Computed values

C1 In1 Sc2 Y1 (space group P4/mmm) | PET-OMAD-S (machine-learned potential) | volume: 19.9 Å³ per atom
Ge2 Nb1 Si4 W2 (space group I4mm) | PBEsol | volume: 14.2 Å³ per atom
Ba2 Ga3 Ge1 (space group P6/mmm) | HISS+SOC | volume: 28.2 Å³ per atom
Br2 O2 Pb4 S1 (space group C2/m) | HSE06 | volume: 26.4 Å³ per atom
Bi1 La1 Te1 Y1 (space group R3m) | r2SCAN | volume: 33.0 Å³ per atom
YScTa2Ir4P4 (space group Pm) | r2SCAN | volume: 17.9 Å³ per atom
Al1 Ga1 Mg1 O4 (space group Imma) | SevenNet-l3i5 (machine-learned potential) | volume: 10.3 Å³ per atom
In4 La3 Mg2 (space group C2/m) | r2SCAN | volume: 28.8 Å³ per atom
YScPd (space group P-62m) | r2SCAN | volume: 23.0 Å³ per atom
Al1 Cu2 Pt1 Sc4 (space group R3̄m) | PBEsol | volume: 17.4 Å³ per atom
In3GaSb2As2 (space group Amm2) | LDA | volume: 30.8 Å³ per atom
Cs₂CeCl₆ (dicesium cerium hexachloride) (space group Fm3̄m) | optB88-vdW | volume: 32.5 Å³ per atom; vs lab value: Cs2CeCl6 (P-3m1): volume = 32.48 Å³/atom (diffraction)
Br12 Ir2 K1 Na2 Rb3 (space group Cm) | PBEsol | volume: 32.6 Å³ per atom
Cs4 O4 Pt1 (space group I4/m) | SevenNet-l3i5 (machine-learned potential) | volume: 26.3 Å³ per atom
Ge1 Na1 Si5 (space group Cmc2₁) | PBEsol | volume: 19.3 Å³ per atom
ZrGe₂ (zirconium digermanide) (space group P2₁/m) | mBEEF | volume: 17.8 Å³ per atom; vs lab value: ZrGe2 (Cmcm): volume = 17.78 Å³/atom (diffraction)
Ag4 Bi1 Mg4 Sb3 (space group I4mm) | r2SCAN | volume: 22.5 Å³ per atom
Rb2SnBr2Cl4 (space group I4/mmm) | PET-OMat-S+D3(BJ) (machine-learned potential) | volume: 30.8 Å³ per atom
AgZnGaSe3 (space group Cm) | r2SCAN | volume: 24.2 Å³ per atom
Y2Pd2Ga (space group P4/mbm) | PET-OMAD-S (machine-learned potential) | volume: 20.3 Å³ per atom
Re1 Se1 Te1 (space group P1̄) | HSE06+D3 | volume: 23.2 Å³ per atom
Ag1 As1 Li2 S4 (space group I4̄2m) | r2SCAN+rVV10 | volume: 20.5 Å³ per atom
As1 Ge2 Mg2 P1 Sb2 (space group C2) | PET-OMat-S (machine-learned potential) | volume: 27.9 Å³ per atom
Ir5 Rh1 Sn8 (space group P1) | r2SCAN | volume: 20.1 Å³ per atom
Be2 Mg1 P2 (space group P3̄m1) | PBEsol | volume: 14.1 Å³ per atom
P1 Ru1 Sr1 (space group P4/nmm) | SevenNet-0 (machine-learned potential) | volume: 25.3 Å³ per atom
Co2 Ni1 Si2 (space group Pmma) | PBEsol | volume: 11.2 Å³ per atom
K1 La2 Mn1 O5 (space group Immm) | PBEsol | volume: 15.0 Å³ per atom
Hf1 La2 Pt4 Sc2 Zr1 (space group C222) | r2SCAN | volume: 23.0 Å³ per atom
As (arsenic) (space group P3̄m1) | rVV10 | volume: 26.2 Å³ per atom; vs lab value: As (R-3m): volume = 21.52 Å³/atom (299 K, diffraction)
Ga1 O1 Y3 (space group Cmcm) | MACE-MPA-0 (machine-learned potential) | volume: 21.2 Å³ per atom
Co5 Te6 (space group R3̄) | r2SCAN | volume: 18.7 Å³ per atom